Computed values

crystal & symmetry & system & observed & theory & remark & result \\
\hline
AlB$_2$P$_2$As & P3m1, No. 156 & ε$_{biax}$ = +2% in the (10$\bar{1}$0) plane & - & r2SCAN & - & density of states within about 0.2 eV of the Fermi energy 0.109 states/eV per atom; strain energy per atom 10.42 meV atom⁻¹; ⟨σ$_∥$⟩ (tension positive) 5.360 GPa \\
Au$_3$Fe$_2$ & I4/mmm, No. 139 & - & - & PBE & - & density of states within about 0.2 eV of the Fermi energy 0.746 states/eV per atom; largest local magnetic moment (spin contribution) 2.939 μ_B \\
Mn3SnC & Pm-3m & +2% biaxial strain in the (001) plane & unstrained Mn3SnC (cubic antiperovskite, Pm-3m): ordered moment 2.4 μB (powder, for Mn, neutron diffraction) & PBEsol & - & density of states within about 0.2 eV of the Fermi energy 0.911 states/eV per atom; spin polarisation in the vicinity of the Fermi level -26.77 %; largest local magnetic moment (spin contribution) 1.232 μ_B \\
Ti$_3$SSe$_5$ & P3m1, No. 156 & - & - & optB88-vdW & - & density of states within about 0.2 eV of the Fermi energy 0.256 states/eV per atom; isotropic shear modulus μ (Hill approximation) 23.24 GPa; modulus of elasticity (Hill average) 57.55 GPa; single-crystal elastic constant C11 115.4 GPa; single-crystal elastic constant C12 27.59 GPa; single-crystal elastic constant C13 14.43 GPa \\
Cu3Au-type Cu$_3$Pd & - & ε$_{biax}$ = -4.5% in the (001) plane & - & PBEsol & - & density of states within about 0.2 eV of the Fermi energy 0.349 states/eV per atom; ⟨v$_F$⟩ 7.123 10⁵ m/s; strain energy per atom 35.01 meV atom⁻¹; ⟨σ$_∥$⟩ (tension positive) -11.02 GPa \\
SrGa2 & P6/mmm & -4.5% uniaxial strain along [1-100] & - & rev-vdW-DF2 & - & density of states within about 0.2 eV of the Fermi energy 0.425 states/eV per atom; ⟨v$_F$⟩ 5.742 10⁵ m/s; uniaxial stress (tension positive) -5.413 GPa \\
Mn$_2$Bi$_2$O$_3$Se$_2$ & I4/mmm, No. 139 & +3% strain applied along the [100] axis & - & r2SCAN+rVV10 & not the ground state & density of states within about 0.2 eV of the Fermi energy 0.079 states/eV per atom; spin polarisation in the vicinity of the Fermi level 45.60 %; largest local magnetic moment (spin contribution) 4.385 μ_B \\
ordered NiGe$_{0.5}$Si$_{0.5}$ & Pmm2, No. 25 & +1.6% strain applied along the [100] axis & - & LDA & - & density of states within about 0.2 eV of the Fermi energy 0.289 states/eV per atom; ⟨v$_F$⟩ 5.962 10⁵ m/s; strain energy per atom 0.523 meV atom⁻¹; uniaxial stress (tension positive) 0.877 GPa \\
SnNiLaH$_2$ & P6$_3$/mmc, No. 194 & under uniaxial strain of +3% in the [0001] direction, other dimensions fixed & - & r2SCAN & - & density of states within about 0.2 eV of the Fermi energy 0.350 states/eV per atom; strain energy per atom 4.390 meV atom⁻¹; uniaxial stress (tension positive) 3.027 GPa \\
Cs2AuInI6 & P4/mmm & - & - & PBEsol & - & density of states within about 0.2 eV of the Fermi energy 0.127 states/eV per atom \\
Al$_4$CuIrRu$_2$ & Pmmm, No. 47 & ε$_{biax}$ = +2.25% in the (100) plane & - & WC & - & density of states within about 0.2 eV of the Fermi energy 0.279 states/eV per atom \\
MoP & P-6m2 & - & - & PBEsol & - & density of states within about 0.2 eV of the Fermi energy 0.392 states/eV per atom; ⟨v$_F$⟩ 6.198 10⁵ m/s; polarization-averaged intraband plasma energy 5.521 eV; bare in-plane plasma frequency ω$_p$,ab 5.223 eV; unscreened plasma frequency along c 6.075 eV; ⟨ρλ⟩ (orientational average) 11.02 10⁻¹⁶ Ω m² \\
AlPtRhFe & Pmmm, No. 47 & pressurized to 1.5 GPa & - & optB88-vdW & - & density of states within about 0.2 eV of the Fermi energy 0.798 states/eV per atom; ⟨v$_F$⟩ 2.815 10⁵ m/s; spin polarisation in the vicinity of the Fermi level -73.41 %; largest local magnetic moment (spin contribution) 3.009 μ_B \\
beta-strontium disilicide & - & +1.2% strain applied along the [001] axis & - & MS2 & - & density of states within about 0.2 eV of the Fermi energy 0.281 states/eV per atom \\
LuNbSe4 & P-6m2 & - & - & PBE+D3(BJ) & - & density of states within about 0.2 eV of the Fermi energy 1.067 states/eV per atom; single-crystal elastic constant C11 64.78 GPa; single-crystal elastic constant C12 69.54 GPa; single-crystal elastic constant C13 21.14 GPa; single-crystal elastic constant C33 45.02 GPa; single-crystal elastic constant C44 3.84 GPa \\
rutile iridium oxide & - & - & - & rSCAN & - & density of states within about 0.2 eV of the Fermi energy 0.492 states/eV per atom \\